First-principles data

Sc2ZrS5 (C2/m, monoclinic) by r2SCAN+D3 -> cell volume per atom 22.0 Å³/atom
MgMnGe (P-62m, hexagonal) by DFT (r2SCAN) -> cell volume per atom 17.3 Å³/atom [measured: MgMnGe (P4/nmm): volume 17.14 Å³/atom (diffraction)]
GdIr2Ge2 (I4/mmm, tetragonal) by DFT (r2SCAN) -> cell volume per atom 17.7 Å³/atom
Cs5AuSn4 (I-4, tetragonal), no spin by DFT (r2SCAN) -> cell volume per atom 49.4 Å³/atom
CaMgZr2N4 (R-3m, rhombohedral) by DFT (r2SCAN) -> cell volume per atom 12.4 Å³/atom
Lu12Mg3Ni2 (I4/mmm, tetragonal) by DFT (r2SCAN) -> cell volume per atom 25.5 Å³/atom
K2TiF6 (Fm-3m, cubic) by hybrid DFT (HSE06) -> cell volume per atom 16.7 Å³/atom [measured: K2TiF6 (P-3m1): volume 14.63 Å³/atom (diffraction)]
CoFeO2(OH)2 (Pm, monoclinic) by r2SCAN+rVV10 -> cell volume per atom 7.5 Å³/atom
Ti2Be3Ga (R-3m, rhombohedral), no spin by DFT (r2SCAN) -> cell volume per atom 12.0 Å³/atom
Cs2PbPdCl6 (Fm-3m) by r2SCAN+rVV10 -> cell volume per atom 29.7 Å³/atom
Cu3InS3 (R-3, rhombohedral) by DFT (r2SCAN) -> cell volume per atom 17.4 Å³/atom
BaEu2(BO3)2 (Cm, monoclinic) by DFT (r2SCAN) -> cell volume per atom 13.9 Å³/atom
Li2ScPS (P-3m1) by DFT (r2SCAN) -> cell volume per atom 16.8 Å³/atom
LiBaAs (P-6m2) by DFT (r2SCAN) -> cell volume per atom 27.2 Å³/atom
CsLuCd3Te5 (R3m, rhombohedral) by DFT (r2SCAN) -> cell volume per atom 36.7 Å³/atom
Ca2As (Pnma, orthorhombic) by DFT (PBE) -> cell volume per atom 27.2 Å³/atom
Cs4AgHgO4 (C2/m, monoclinic) by DFT (r2SCAN) -> cell volume per atom 27.9 Å³/atom
Ca2CoNiSi6 (P4mm) by DFT (r2SCAN) -> cell volume per atom 15.8 Å³/atom
Li2CdGeSe4 (I-42m) by DFT (r2SCAN) -> cell volume per atom 24.5 Å³/atom
K3Gd2Ir2O8 (P2, monoclinic) by DFT (r2SCAN) -> cell volume per atom 15.3 Å³/atom
Ta2BAs (P63/mmc, hexagonal) by r2SCAN+rVV10 -> cell volume per atom 14.6 Å³/atom
NbSe2Cl2 (C2/m, monoclinic) by DFT (r2SCAN) -> cell volume per atom 25.0 Å³/atom [measured: NbSe2Cl2 (P-1): volume 23.68 Å³/atom (diffraction)]
Cu2GaAlS4 (P-4m2, tetragonal) by DFT (r2SCAN) -> cell volume per atom 18.4 Å³/atom
La4O4Se3 (Amm2, orthorhombic) by DFT (r2SCAN) -> cell volume per atom 21.2 Å³/atom [measured: volume 21.19 Å³/atom (diffraction)]